the beta-NaGaO$_{2}$(010) surface (film thickness 3.6 Å) was studied in BEEF-vdW, where its EA equals 3.46 eV.
the La$_{2}$Ti$_{2}$O$_{7}$(110) surface (space group C2/m) (film thickness 11.6 Å) was studied in r2SCAN, where its mean nearest-neighbour distance equals 1.909 Å, its film thickness measured between the outermost atomic centers equals 10.32 Å and its shortest nearest-neighbor distance equals 1.785 Å.
Within r2SCAN+rVV10, TaMnCo$_{2}$ (space group Fm-3m) is found to have a V/N of 13.0 Å^3/atom.
A neutral Vac$_{Al}$ center in Nb$_{2}$Al (space group I4/mcm) (simulation box of 24 atoms) was studied in r2SCAN, where its average outward breathing displacement of the defect's nearest neighbours equals -0.090 Å and its largest displacement magnitude among host-lattice atoms equals 0.117 Å.
ordered In$_{0.4}$Al$_{0.6}$As$_{0.8}$Sb$_{0.2}$ (space group Imm2) was studied in r2SCAN, where its electron effective mass m* equals 0.09 m_0.
Within r2SCAN, a Se$_{I}$ center (site 3 of 4) in Cs$_{2}$HgI$_{4}$ (space group P2$_{1}$) (1 in every 16 substituted) is found to have a cell parameter a of 7.971 Å, a cell length b of 8.211 Å, a lattice constant c of 11.21 Å, a mean shortest interatomic distance from the doping site of 2.535 Å and a ΔV/V (per-atom volumes) of -2.760 %.
the SrCaPtAu(110) surface (space group F-43m) (film thickness 7.6 Å) was studied in r2SCAN, where its theoretical bandgap equals 0.00 eV.
Within PBEsol, a W$_{Ta}$ center (10-fold site) in Ta$_{2}$RuSi$_{2}$ (space group C2/m) (1 in every 12 substituted) is found to have a mean density of states in a window of roughly ±0.4 eV centred on E$_{F}$ of 0.463 states/eV per atom.
Ta substituting for V in L10 VIr (space group P4/mmm) (1 in 16) was studied in TM, where its mean density of states in a window of roughly ±0.4 eV centred on E$_{F}$ equals 1.018 states/eV per atom.
Within PET-OMat-S (machine-learned potential), Ti$_{2}$NbCo$_{3}$ (space group Imma) is found to have a polycrystalline shear modulus in the Voigt-Reuss-Hill approximation of 60.23 GPa, an isotropic Young's modulus in the Voigt–Reuss–Hill (VRH) scheme of 162.3 GPa, a Poisson's ratio ν$_{H}$ in the Hill approximation of 0.347, an isotropic aggregate V$_{P}$ of 5.840 km/s, a S-wave velocity of the polycrystalline material of 2.825 km/s and a Debye temperature from elastic constants of 397.9 K.
Within r2SCAN, the PtSn4-type IrSn$_{4}$(010) surface (film thickness 5.7 Å) is found to have a theoretical bandgap of 0.00 eV. When bulk IrSn4 (I41/acd) is measured, the band gap is 0 eV (a metal, no gap).
ordered Cd$_{0.25}$Zn$_{0.75}$Se$_{0.125}$S$_{0.125}$Te$_{0.75}$ (space group Cm) was studied in r2SCAN, where its V/N equals 28.2 Å^3/atom.
Within PBEsol, Ca3Ni2Ga4 (space group C2/m) is found to have a K$_{0}$ of 58 GPa.
Within PET-OMat-S (machine-learned potential), a Pb$_{Bi}$ center in Pt$_{5}$GaBi (space group P4/mmm) (1 in every 4 substituted) is found to have a substitution energy E$_{sub}$ of 0.05 eV.
Within MS-B86bl, TiIrAl$_{2}$ (space group I-4m2) is found to have a mean density of states in a window of roughly ±0.2 eV centred on E$_{F}$ of 0.448 states/eV per atom and a ⟨v$_{F}$⟩ of 4.554 10⁵ m/s.
Within MS-PBEl, a neutral Vac$_{Ta}$ center (next to 2 As and 4 P) in Ta$_{2}$Nb$_{4}$As$_{3}$P$_{3}$ (space group Cm) (36-atom supercell, referenced to the pure elements) (remark: doubtful: it includes the strain energy of another functional's geometry) is found to have a defect formation energy of 3.79 eV.
β-Nb$_{2}$C was studied in HSE06, where its mean density of states in a window of roughly ±0.4 eV centred on E$_{F}$ equals 0.340 states/eV per atom.
FePt$_{2}$ (space group I4/mmm) was studied in HSEsol, where its theoretical bandgap equals 0.00 eV.
Ti2AlN (space group P63/mmc) was studied in PBEsol+DMFT, where its largest lasting magnetic moment of any d shell in the paramagnetic regime equals 0.064 μ_B, its largest instantaneous d-shell moment m$_{inst}$ equals 1.554 μ_B and its QP mass enhancement equals 1.166.
Within PBEsol, the ordered Cd$_{0.8}$Hg$_{0.2}$Se$_{0.2}$Te$_{0.8}$(010) surface (space group Cm) (film thickness 9.1 Å) is found to have an EA of 4.08 eV.
Within HSEsol, In substituting for Re in a sheet of ZrReSe4 (1 in 6) is found to have a mean density of states in a window of roughly ±0.4 eV centred on E$_{F}$ of 0.281 states/eV per atom.
Pd$_{2}$P (space group Cmc2$_{1}$) was studied in BEEF-vdW (remark: doubtful: it includes the strain energy of another functional's geometry), where its heat of formation equals -0.34 eV/atom.
Ta3NbRu12 (space group Im-3m) was studied in GAM, where its mean density of states in a window of roughly ±0.4 eV centred on E$_{F}$ equals 1.199 states/eV per atom and its enthalpy of mixing ΔH$_{mix}$ from the Pm-3m end members NbRu$_{3}$ and TaRu$_{3}$ equals -0.152 meV per atom.
Within HSE06, NaTlS$_{2}$ (space group C2/m) is found to have a theoretical bandgap of 1.60 eV.